Calculated properties

AlZr₃Se (Cmcm) / PBEsol / atomic volume 20.9 Å3/atom
CuLaSi (P4/nmm) / r²SCAN / atomic volume 21.0 Å3/atom; vs measured: CuLaSi (P63/mmc): volume 21.41 Å³/atom (diffraction)
LuAsO4 (P4/nbm) / mTASK / calculated lowest direct bandgap 4.861 eV
BiLa (P4/mmm), keeping the LaSb lattice / HSE06 / calculated Eg 0.00 eV; vs measured: unstrained BiLa (NaCl type, Fm-3m): band gap 0 eV (a metal, no gap)